Computed values

## Ga5P4As (space group R3m, #160)
GFN1-xTB (tight binding) results
Hill-averaged shear modulus G_H: 37.36 GPa
Young's modulus E in the Hill approximation: 94.38 GPa
c11: 122.3 GPa
c12: 42.39 GPa
c13: 34.50 GPa
c33: 130.6 GPa

## Ti2HfN3 (space group P-3m1, #164), biaxially strained by +1.6% in the (11-20) plane
DFT (PBEsol) results
lattice parameter along the a axis: 3.089 Å
lattice constant c: 7.535 Å
ρ: 8.543 g/cm3
average nearest-neighbor distance ⟨d_NN⟩: 2.149 Å
minimum distance from Hf to its nearest neighbors: 2.207 Å
longest Hf bond length in the first coordination shell: 2.227 Å

## Ta (space group Im-3m, #229), external pressure of 1.5 GPa
revPBE results
computed band-gap energy: 0.0 eV
experiment: Ta (Im-3m) at ambient pressure: band gap = 0 eV (a metal, no gap)

## AlNiMnTa (space group F-43m, #216)
DFT (LDA) results
ρ: 10.57 g/cm3
average nearest-neighbor distance ⟨d_NN⟩: 2.541 Å
lattice parameter along the a axis: 5.868 Å
average nearest-neighbor distance at the 8-coordinate Ni site: 2.541 Å